r2SCAN gives vacancy-ordered double perovskite rubidium hexaiodoplatinate(IV) an atomic volume of 41 Å^3/atom. In experiments on Rb2PtI6 (Fm-3m), the volume is 39.20 Å³/atom (diffraction).
r2SCAN gives Li2Pd3SN8 [R-3m, no. 166] an atomic volume of 11 Å^3/atom.
r2SCAN+D3(BJ) predicts that Sb4Se3Te3 [C2/m, no. 12] has an atomic volume of 30 Å^3/atom.
r2SCAN+D3(BJ) gives anhydrous lithium hydroxide [P4/nmm, no. 129] an atomic volume of 8 Å^3/atom. Experiment gives it a volume of 9.08 Å³/atom (diffraction).